Task: estimate the r2SCAN meta-GGA result for TiNiO₃ (R32, #155) ((0001)-plane biaxial strain: -3%) (remark: not the ground state).
Answer: total magnetic moment per atom 0.40 μ_B/atom
Measurements on unstrained TiNiO3 (R-3) find a saturation moment per atom of 0.446 μB (in a saturating field, 1.5 K, pulsed-field magnetisation).

Q: What does OFR2 give for L10 CoPt (P4/mmm) (+3% biaxial strain in the (001) plane)?
A: The total magnetic moment per atom is 1.17 μ_B/atom.
In the lab, unstrained CoPt (P4/mmm) shows a net moment of 1.2 μB/atom.

Q: What does vdW-DF2 give for VHf₂S₂Se₄ (Cm, #8)?
A: The total magnetic moment per atom is 0.12 μ_B/atom.

Q: What does r2SCAN meta-GGA give for Fe₂Te (C2/m, #12)?
A: The total magnetic moment per atom is 1.91 μ_B/atom.

Q: What does DFT-LDA give for NiMnSi (P6₃/mmc, #194)?
A: The total magnetic moment per atom is 0.63 μ_B/atom.
When NiMnSi (Pnma) is measured, the net moment is 0.873 μB/atom.

Q: What does WC give for MoV₂S₄Se₂ (P3m1, #156)?
A: The total magnetic moment per atom is 0.15 μ_B/atom.

Task: estimate the DFT (PBEsol) result for NiCoFe₅ (Cm, #8) (-4.5% biaxial (100) strain at constant perpendicular cell length).
Answer: total magnetic moment per atom 1.96 μ_B/atom

Q: What does DFT-LDA give for Ba3Fe2SnO9 (P-3m1)?
A: The total magnetic moment per atom is 0.52 μ_B/atom.

Q: What does r2SCAN meta-GGA give for Ni₅Ge (C2/m, #12) ((100)-plane biaxial strain: +1%)?
A: The total magnetic moment per atom is 0.29 μ_B/atom.

Q: What does r²SCAN0 give for V₂Sc₂AsP₃O₁₆ (Cm, #8) (alternating spin-up and spin-down (001) planes)?
A: The total magnetic moment per atom is 0.00 μ_B/atom.

Q: What does HSE06 hybrid DFT give for MnVBaP₂ (I4̄m2, #119) (-2.25% biaxial (001) strain at constant perpendicular cell length) (remark: doubtful)?
A: The total magnetic moment per atom is 0.40 μ_B/atom.

Q: What does DFT (PBEsol) give for IrCo6Ni5 (Cmmm) (+4.5% uniaxial strain along [001]) (remark: doubtful: it relaxed to a cell whose proportions differ from the given one's by over 8%)?
A: The total magnetic moment per atom is 1.16 μ_B/atom.

Task: estimate the AM05 result for NiOsF₆ (R3̄, #148).
Answer: total magnetic moment per atom 0.50 μ_B/atom

Task: estimate the r2SCAN meta-GGA result for Mn₈Zn₃NiO₁₆ (P4̄m2, #115).
Answer: total magnetic moment per atom 0.07 μ_B/atom

Task: estimate the HISS result for CrNb₂Ti₂N₅ (R3m, #160).
Answer: total magnetic moment per atom 0.20 μ_B/atom

Task: estimate the AM05 result for MnCuO₂ (P1̄, #2).
Answer: total magnetic moment per atom 0.00 μ_B/atom

Task: estimate the LDA+SOC result for Ni₇PdPtMn₃ (Pmmm, #47).
Answer: total magnetic moment per atom 1.07 μ_B/atom

Q: What does optPBE-vdW give for In₄Fe₃Mn (P4/mmm, #123)?
A: The total magnetic moment per atom is 1.27 μ_B/atom.

Task: estimate the TM result for MoCu₂Cl₆ (R3̄, #148) ((0001)-plane biaxial strain: +1.5%).
Answer: total magnetic moment per atom 0.22 μ_B/atom

Task: estimate the DFT-LDA result for Mn₂VSi (P4/mmm, #123) ((001)-plane biaxial strain: -1.5%).
Answer: total magnetic moment per atom 0.00 μ_B/atom

Q: What does r²SCAN+rVV10 give for NiPt₄Ag₅ (Pmmm, #47)?
A: The total magnetic moment per atom is 0.10 μ_B/atom.

Q: What does AM05 give for IrFe8 (I4/mmm)?
A: The total magnetic moment per atom is 0.00 μ_B/atom.

Q: What does optB86b-vdW give for Rh7Co (Fm-3m) (remark: not the ground state)?
A: The total magnetic moment per atom is 0.39 μ_B/atom.

Task: estimate the PBEsol+SOC result for InCo₂Ta (P4/mmm, #123).
Answer: total magnetic moment per atom 0.30 μ_B/atom

Q: What does DFT (PBEsol) give for Mn4CoPtNi4 (P4/m) (remark: not the ground state)?
A: The total magnetic moment per atom is 1.56 μ_B/atom.

Task: estimate the r²SCAN-L result for PbCoRuO₆ (P3̄1c, #163).
Answer: total magnetic moment per atom 0.13 μ_B/atom

Task: estimate the HSE06 hybrid DFT result for Ni₁₂Fe₃Mn (P4/mmm, #123) (ε_[110] = +0.5%, uniaxial).
Answer: total magnetic moment per atom 1.47 μ_B/atom

Q: What does r2SCAN meta-GGA give for Sr2CuF8 (C2/m) (on the lattice of Ca2CuF8)?
A: The total magnetic moment per atom is 0.09 μ_B/atom.

Q: What does PBEsol+SOC give for PuOI (P4/nmm, #129)?
A: The total magnetic moment per atom is 1.56 μ_B/atom.

Task: estimate the DFT (PBEsol) result for Co₉B₂Ge₄ (I4̄2m, #121) (uniaxially strained by +4.5% along [001], zero transverse strain).
Answer: total magnetic moment per atom 0.34 μ_B/atom

Q: What does OFR2 give for FeAl₃Ba₂O₈ (P3, #143)?
A: The total magnetic moment per atom is 0.36 μ_B/atom.

Q: What does r2SCAN meta-GGA give for Co₂Fe₂Mn₃ (Fmmm, #69)?
A: The total magnetic moment per atom is 2.88 μ_B/atom.